DFT results

formula, symmetry, system, theory, remark, highest-frequency Γ mode without LO–TO splitting [1/cm], observed
Y2CuAgSn, Amm2, at 4 GPa, HSE06 hybrid DFT, without LO-TO splitting, 197, -
Zn5STe4, "I-4, #82", -, SG4, without LO-TO splitting, 290, -
InSbTe3, "R3m, #160", +3% shear strain between [1-100] and [0001], r2SCAN+D3(BJ), without LO-TO splitting, 170, -
Lu2Hf2O7, "C2/m, #12", -, r2SCAN meta-GGA, without LO-TO splitting, 880, -
W8Hg, "I4/mmm, #139", "+3.6% uniaxial strain along [001], other dimensions held", r2SCAN meta-GGA, without LO-TO splitting, 205, -
Rb2MgI4, "I4/mmm, #139", on the lattice of Cs2MgI4, DFT (PBEsol), without LO-TO splitting, 175, -
La2YO3, "P-3m1, #164", +1.2% biaxial strain in the (0001) plane, r2SCAN meta-GGA, without LO-TO splitting, 373, -
Bi2Te3, "P21/m, #11", -, r2SCAN meta-GGA, without LO-TO splitting, 139, "Bi2Te3 (tetradymite, R-3m): highest zone-centre phonon = 134 cm⁻¹ (Raman spectroscopy)"
Ca2Se3, I41md, -, r2SCAN meta-GGA, without LO-TO splitting, 260, -
Ta5Pd2, I4/mmm, +2.4% biaxial strain in the (001) plane, r2SCAN meta-GGA, without LO-TO splitting, 182, -
HfTiPd2W2, "Imm2, #44", +0.75% uniaxial strain along [010], r2SCAN meta-GGA, without LO-TO splitting, 287, -
RbLiCdS2, "P3m1, #156", -, PET-MAD-S 1.6 (machine-learned potential), without LO-TO splitting, 319, -
FeO, "P42/mmc, #131", -, r2SCAN meta-GGA, not the ground state; doubtful: the cell isn't fully relaxed; without LO-TO splitting, 699, "FeO (rock salt, Fm-3m): highest zone-centre phonon = 320 cm⁻¹ (inelastic neutron scattering)"
MgIn2SnN4, "I-42m, #121", -, r2SCAN+D3(BJ)-ATM, without LO-TO splitting, 633, -
NiC2N2SeS, "Cm, #8", +3% uniaxial strain along [010], r2SCAN+rVV10, without LO-TO splitting, 2195, -
ScAgSe2, "P-3m1, #164", -, PET-OMAD-S (machine-learned potential), without LO-TO splitting, 263, -
Cd2AsBr, "I-42d, #122", -, PBEsol+D3, without LO-TO splitting, 274, -
Lu4C3, I-43d, on the lattice of Sc4C3, DFT (PBEsol), without LO-TO splitting, 616, -
Be2Hg4TeSe5, "Cm, #8", -1.5% biaxial strain in the (001) plane, DFT (PBEsol), without LO-TO splitting, 510, -
Ti3Cu, "Pm-3n, #223", -, DFT (PBEsol), without LO-TO splitting, 298, -
open-framework Si (Si24), -, "+1% biaxial strain in the (010) plane, other dimensions held", r2SCAN meta-GGA, without LO-TO splitting, 522, "unstrained Si (diamond, Fd-3m): highest zone-centre phonon = 520.2 cm⁻¹ (single crystal, 298 K, Raman scattering)"
InAl2As2P, "P3m1, #156", -, SevenNet-0 (machine-learned potential), without LO-TO splitting, 338, -
BaPdInSi2, I4mm, -, HSE06 hybrid DFT, without LO-TO splitting, 269, -
CsBrCl2, "R-3m, #166", -, PET-MAD-S 1.6 (machine-learned potential), without LO-TO splitting, 262, -